{"compound": "LiIn3GaP3TeS", "space_group": "C2", "method": "r2SCAN+rVV10", "bulk modulus K [GPa]": 54}
{"compound": "zircon-type lutetium orthovanadate", "lab value": "bulk modulus 147 GPa (powder, high-pressure X-ray diffraction in methanol-ethanol)", "method": "r2SCAN", "bulk modulus K [GPa]": 151}
{"compound": "V4O9", "space_group": "Pnma", "method": "r2SCAN", "bulk modulus K [GPa]": 119}
{"compound": "Ta8W", "space_group": "P-31m", "method": "r2SCAN", "bulk modulus K [GPa]": 212}